{"compound": "fcc Co", "measured": "volume = 11.13 Å³/atom (diffraction)", "method": "SevenNet-l3i5 (machine-learned potential)", "volume per atom [A^3/atom]": 10.9}
{"compound": "Mg3ZnO4", "space_group": "Cmmm", "system": "-0.8% uniaxial strain along [010]", "method": "GGA-PBEsol", "lowest zone-center optical phonon frequency (negative if imaginary) [cm⁻¹]": 148.3}
{"compound": "orthorhombic PbMg2SeTe2", "space_group": "Imm2", "method": "GGA-PBE", "theoretical VBM–CBM gap [eV]": 1.37}
{"compound": "monoclinic Sr3Zr3Co2Ni2", "space_group": "Cm", "system": "+1% biaxial strain in the (100) plane", "method": "GGA-PBEsol", "theoretical VBM–CBM gap [eV]": 0.00}
{"compound": "orthorhombic Ta3Mn3Sb2", "space_group": "Pmm2", "system": "-1.2% biaxial strain in the (010) plane", "method": "GGA-PBE", "volume per atom [A^3/atom]": 16.4}
{"compound": "rhombohedral Mo4RuCo", "space_group": "R-3m", "system": "at 1.5 GPa", "method": "GGA-PBEsol", "volume per atom [A^3/atom]": 15.8}
{"compound": "AuAgHg2", "space_group": "Fm-3m", "system": "on the lattice of AuAgGa2", "method": "GGA-PBE", "electronic DOS in a window of about ±0.2 eV centered on the Fermi energy [states/eV per atom]": 0.283, "elastic constant C11 [GPa]": 145.2, "elastic constant C12 [GPa]": 148.8, "elastic constant C44 [GPa]": 48.64}
{"compound": "trigonal Hg4Zn4S3Te5", "space_group": "P3m1", "system": "+3.6% uniaxial strain along [1-100], other dimensions held", "method": "PET-MAD-S 1.6+D3(BJ) (machine-learned potential)", "E(ε) − E(0) [meV per atom]": 7.179, "stress along the uniaxial loading direction (positive for tension) [GPa]": 2.153}